{"formula": "hafnium diselenide (HfSe₂)", "case": "2D form, under an in-plane biaxial strain of -1%", "xc": "r2SCAN+SOC", "ionisation energy [eV]": 6.59}
{"formula": "Na4SeSO8", "sg": "F222", "case": "-3.6% uniaxial strain along [100], other dimensions held", "xc": "HSE06+D3(BJ)", "calculated direct gap Eg,dir [eV]": 6.137}
{"formula": "CoNiSi4", "sg": "R-3m", "case": "-1% biaxial strain in the (10-10) plane", "xc": "SevenNet-l3i5 (machine-learned potential)", "cell volume per atom [A^3/atom]": 12.9}
{"formula": "thortveitite-type zinc pyrovanadate", "case": "biaxially strained by +3% in the (010) plane", "measured": "unstrained Zn2V2O7 (C2/m): volume 12.71 Å³/atom (diffraction)", "xc": "SevenNet-l3i5 (machine-learned potential)", "cell volume per atom [A^3/atom]": 13.0}
{"formula": "NaMnH3", "sg": "Pm-3m", "case": "-0.75% biaxial strain in the (111) plane", "xc": "MS2", "remark": "not the ground state", "net magnetic moment μ [μB per atom]": 0.00}
{"formula": "Sn₂LaKO₆", "sg": "Amm2", "case": "biaxially strained by +1% in the (010) plane", "xc": "DFT (PBE)", "cell parameter a [Å]": 8.349, "b lattice parameter [Å]": 5.759, "c-axis lattice parameter [Å]": 5.853, "mass density [g/cm³]": 6.034, "average nearest-neighbor distance [Å]": 2.210, "min. K–1NN distance [Å]": 2.880}
{"formula": "SnW3O8", "sg": "R-3", "xc": "PET-OMat-S (machine-learned potential)", "cell volume per atom [A^3/atom]": 12.3}
{"formula": "thortveitite-type yttrium pyrosilicate", "case": "-0.8% uniaxial strain parallel to [001]", "xc": "DFT (PBE)", "longest center-to-vertex distance in the O coordination polyhedron [Å]": 1.648, "mean transverse normal strain [%]": 0.266}
{"formula": "Ge₂Sb₂S₅", "sg": "Cm", "xc": "DFT (PBE)", "E_form [eV per atom]": -0.22}
{"formula": "BiNbLi₂O₆", "sg": "R3", "case": "+1% uniaxial strain parallel to [0001]", "xc": "LAK", "me* [m0]": 0.70}
{"formula": "niobium monohydride (NbH)", "sg": "I4/mmm", "case": "biaxially strained by +1.5% in the (001) plane", "xc": "DFT (r2SCAN)", "frequency of the lowest Γ-point optical mode (negative values denote imaginary frequencies) [cm^-1]": -482.9}
{"formula": "GeSi3", "sg": "C2", "case": "-4.5% biaxial strain in the (001) plane", "xc": "MACE-MPA-0 (machine-learned potential)", "cell volume per atom [A^3/atom]": 21.1}
{"formula": "CdZn4S5", "sg": "R3m", "xc": "PW91", "me* [m0]": 0.16}
{"formula": "PbPtCo2O4", "sg": "P2/m", "xc": "PET-MAD-S 1.6 (machine-learned potential)", "B0 [GPa]": 196}
{"formula": "Bi₂Sn₂Ni₃", "sg": "Cm", "case": "at 9 gigapascals", "xc": "DFT (PBE)", "cell volume per atom [A^3/atom]": 18.5}
{"formula": "Sc2InAlN4", "sg": "P2/m", "case": "-1% biaxial strain in the (001) plane", "xc": "DFT (LDA)", "cell volume per atom [A^3/atom]": 10.5}
{"formula": "Sn₂TiHfO₈", "sg": "P3m1", "case": "+1.5% axial strain along [0001] at fixed cross-section", "xc": "DFT (PBE)", "calculated direct gap Eg,dir [eV]": 3.567}
{"formula": "GaInLu₂O₆", "sg": "P6̄m2", "xc": "DFT (PBEsol)", "me* [m0]": 0.32}
{"formula": "Ni3TeO6", "sg": "R3", "case": "no spin", "measured": "Ni3TeO6 (R3): band gap 2.6 eV (single crystal, optical transmittance)", "xc": "DFT (PBEsol)", "calculated band gap [eV]": 0.00}
{"formula": "AlKSTe", "sg": "Pmm2", "xc": "DFT (PBEsol)", "cell volume per atom [A^3/atom]": 31.5}
{"formula": "Pt2CuAl", "sg": "P4/mmm", "case": "+3.6% uniaxial strain along [001]", "xc": "r2SCAN+rVV10", "electronic density of states near the Fermi level (within about 0.2 eV) [states/eV per atom]": 0.218}
{"formula": "CdSnSe₂", "case": "2D form", "xc": "HSE06@PBE", "calculated direct gap Eg,dir [eV]": 2.378}
{"formula": "TaSbCl", "sg": "P3m1", "xc": "vdW-DF-cx", "calculated band gap [eV]": 0.00}
{"formula": "HInO₂", "sg": "Pmn2₁", "case": "biaxially strained by -1.2% in the (001) plane", "xc": "DFT (PBEsol)", "me* [m0]": 0.23}